formula; space group; case; functional; remark; result; experiment
α-Si₃N₄; -; Ge incorporated on the N sublattice (Ge_N) (site 2 of 4), site fraction 1/16; revTPSS; doubtful: the moment doesn't fit the electron count, so bands are partly filled on this k-mesh; "net spin magnetisation per cell 0.500 Bohr magnetons; highest spin moment of any atom 0.158 Bohr magnetons"; -
(100) tetragonal WPt₃ surface; I4/mmm; film thickness 7.8 Å; DFT (PBEsol); -; density of electronic states g(E) within roughly 0.2 eV on either side of the Fermi level 0.634 states/eV per atom; -
orthorhombic ordered Ga₀.₇₅Al₀.₂₅As; Amm2; Ge incorporated on the As sublattice (Ge_As) (next to 4 Ga), with 4.17% germanium; DFT (PBEsol); -; "length of lattice vector a 4.024 Å; cell length b 8.042 Å; c-axis lattice parameter 11.38 Å; average bond length at the dopant site (4 nearest neighbors) 2.427 Å; atomic volume change ΔΩ/Ω0 0.037 %"; -
MoO3; -; sheet; r²SCAN+rVV10; -; ionization energy 8.87 eV; -
rhombohedral ordered In₀.₅Ga₀.₅Se; R3m; freestanding sheet, 4-layer slab; PBEsol+D3(BJ); doubtful; ionization energy 5.61 eV; -
(010) orthorhombic PdSn surface; -; film thickness 5.9 Å; DFT (PBE); -; density of electronic states g(E) within roughly 0.4 eV on either side of the Fermi level 0.483 states/eV per atom; -
tetragonal ordered Mg₀.₅Zn₀.₅O; P4̄m2; neutral Mg vacancy (V_Mg), 32-site supercell; DFT-LDA; -; "net spin magnetisation per cell 2 Bohr magnetons; highest spin moment of any atom 0.240 Bohr magnetons"; -
(112̄0) rhombohedral VTiCN surface; R3m; film thickness 4.4 Å; PET-OMat-S (machine-learned potential); -; specific surface energy 2.74 J m-2; -
cubic MnGa₄; Im3̄m; neutral antisite Ga on the Mn sublattice (Ga_Mn), Mn-rich case, periodic cell with 30 atoms; SCAN; doubtful: it includes the strain energy of another functional's geometry; E_form 3.62 eV; -
monoclinic ordered Ta₀.₅Nb₀.₅W; P2/m; -; r2SCAN meta-GGA; -; density of electronic states g(E) within roughly 0.4 eV on either side of the Fermi level 0.705 states/eV per atom; -
ordered NbSe₀.₂₅S₀.₂₅Te₁.₅; -; freestanding sheet; r2SCAN meta-GGA; doubtful: it includes the strain energy of another functional's geometry; alloy formation energy referenced to the corresponding Nb₂SeTe₃ and Nb₂STe₃ sheets -0.478 meV atom⁻¹; -
(100) orthorhombic Ba₂CdAs₂ surface; Cmc2₁; film thickness 6.8 Å; WC; -; EA 2.75 eV; -
TaNb2N3; Cm; (010) surface, 4.4 Å film; DFT (PBEsol); -; "mean distance to the closest neighbouring atom 2.092 Å; film thickness t from the outermost nuclear positions 2.779 Å; shortest interatomic distance 2.032 Å"; -
trigonal HfMoCN; P3m1; neutral Hf vacancy (V_Hf), 36-site supercell; DFT-LDA; -; "average nearest-neighbor outward relaxation at the defect site 0.082 Å; maximum change in position of a host atom 0.100 Å"; -
(001) rock-salt ZrN surface; Fm3̄m; film thickness 9.2 Å; RPBE; -; specific surface energy 1.36 J m-2; -
ZB InP; -; neutral H interstitial (Hᵢ), In-rich case, periodic cell with 32 atoms; MACE-MPA-0 (machine-learned potential); -; E_form 1.04 eV; -
trigonal MoVSSe₃; P3m1; -; DFT-LDA; -; "density of electronic states g(E) within roughly 0.4 eV on either side of the Fermi level 0.375 states/eV per atom; degree of spin polarisation around EF -16.55 %; highest spin moment of any atom 0.689 Bohr magnetons"; -
CaF2-type CoSi₂; -; -; DFT (PBE); -; density of electronic states g(E) within roughly 0.4 eV on either side of the Fermi level 0.366 states/eV per atom; -
(101) tetragonal SrNi₂Ge₂ surface; I4/mmm; film thickness 11.5 Å; DFT (PBEsol); -; "mean distance to the closest neighbouring atom 2.445 Å; film thickness t from the outermost nuclear positions 10.46 Å; shortest interatomic distance 2.247 Å"; -
monoclinic In₆Se₅S; Cm; neutral Se vacancy (V_Se) (site 3 of 5), relative to the pure elements, supercell of 36 atoms; MACE-MPA-0+D3(BJ) (machine-learned potential); -; E_form 2.32 eV; -
HfSiO4; Cmmm; (010) surface, 6.6 Å film; HSE06@PBE; -; EA 4.62 eV; -
Sb₃GaSe₂S₂Te₂; -; freestanding sheet; DFT (PBEsol); -; "mean distance to the closest neighbouring atom 2.675 Å; out-of-plane distance between the outermost atoms 6.624 Å; length of lattice vector a 3.942 Å; cell length b 7.077 Å; mean separation ⟨d⟩ between selenium and its 3 closest neighbors 2.767 Å; mean separation ⟨d⟩ between sulfur and its 3 closest neighbors 2.678 Å"; -
monoclinic ZnSnO₃; C2/m; -; DFT-LDA; -; E_form -1.88 eV per atom; -
SnGeS4; I-4; -; DFT (PBEsol); -; atomic volume 25.4 Å^3/atom; -
orthorhombic TiRuO₄; Cmmm; -; DFT (PBE); -; total magnetic moment per atom 0.23 Bohr magnetons per atom; -
TaMoCN; P-6m2; (11-20) surface, 7.3 Å film; r2SCAN meta-GGA; -; "mean distance to the closest neighbouring atom 2.061 Å; film thickness t from the outermost nuclear positions 5.907 Å; shortest interatomic distance 1.995 Å"; -
CuNiTe₂; -; slab cut parallel to the (101̄0) plane, thickness ~7 Å, Se replacing the outermost Te atoms; PW91; -; density of electronic states g(E) within roughly 0.2 eV on either side of the Fermi level 0.815 states/eV per atom; -
4H-SnS₂; -; freestanding sheet, 2-layer slab; HSE06 hybrid DFT; -; EA 5.01 eV; SnS2 (P-3m1): electron affinity 4.16 eV (single crystal, 300 K, slight surface contamination, possible band bending, XPS and IPES)
tetragonal scheelite BiVO₄; -; -; DFT (PBEsol); -; atomic volume 12.6 Å^3/atom; BiVO4 (Pbcn): volume 13.51 Å³/atom (diffraction)
(112̄0) hexagonal TiMoN₂ surface; P6̄m2; film thickness 5.8 Å; DFT (PBE); -; electron work function 3.98 eV; -
GaAl2N3; Cmc21; S substituting for N (next to 2 Al and 2 Ga), 1 in 18; DFT (PBEsol); -; "length of lattice vector a 9.533 Å; cell length b 5.498 Å; c-axis lattice parameter 5.147 Å; average bond length at the dopant site (4 nearest neighbors) 2.265 Å; atomic volume change ΔΩ/Ω0 4.482 %"; -
TaWN2; P3m1; -; DFT (PBEsol); -; "length of lattice vector a 3.029 Å; c-axis lattice parameter 6.169 Å; calculated density 13.30 g/cc; mean distance to the closest neighbouring atom 1.965 Å; shortest interatomic distance 1.950 Å"; -